Simulation summary

At the AM05 level, Zn$_{5}$Hg$_{3}$S$_{6}$Se$_{2}$ in P3m1 (-0.8% biaxial strain in the (0001) plane) shows a calculated E$_{gap}$ of 0.00 eV.
According to hybrid DFT (HSE06), Nb3CrAl2B2 in P3m1 (on the lattice of Nb3CrAl2C2) has a calculated E$_{gap}$ of 0.00 eV.
At the DFT (r2SCAN) level, La2Al in Pnma shows a calculated E$_{gap}$ of 0.00 eV.
According to r2SCAN+rVV10, ordered Ta$_{0.3}$Nb$_{0.7}$ in C2/m has a calculated E$_{gap}$ of 0.00 eV.
At the hybrid DFT (HSE06) level, In$_{2}$CuLiSe$_{4}$ in I-42m shows a calculated E$_{gap}$ of 1.34 eV. When In2CuLiSe4 (alloy, I-42d) is measured, the band gap is 1.5 eV.
At the hybrid DFT (HSE06) level, SnNbS$_{2}$Se$_{2}$ in R3m (at 3 GPa) shows a calculated E$_{gap}$ of 0.00 eV.
According to rev-vdW-DF2, molybdenum oxydibromide (MoOBr$_{2}$) in C2/m (+3.6% biaxial strain in the (100) plane) has a calculated E$_{gap}$ of 0.00 eV.
According to DFT (r2SCAN), Zn$_{3}$Hg$_{2}$SnTe$_{6}$ in C2 has a calculated E$_{gap}$ of 0.00 eV.
According to hybrid DFT (HSE06), Cu$_{3}$Mo$_{2}$ in P4/nmm has a calculated E$_{gap}$ of 0.00 eV.
At the DFT (LDA) level, trichromium silicide (Cr$_{3}$Si) in Fm-3m shows a calculated E$_{gap}$ of 0.00 eV. When Cr3Si (A15, Pm-3n) is measured, the band gap is 0 eV (metallic, no gap).
At the hybrid DFT (HSE06) level, YbLaH$_{2}$O$_{4}$ in Pm (-2.4% biaxial strain in the (100) plane, other dimensions held) (remark: 4f levels left out) shows a calculated E$_{gap}$ of 5.53 eV.
According to evGW0@r2SCAN, HfSi5N8 in I-4 has a calculated E$_{gap}$ of 5.10 eV.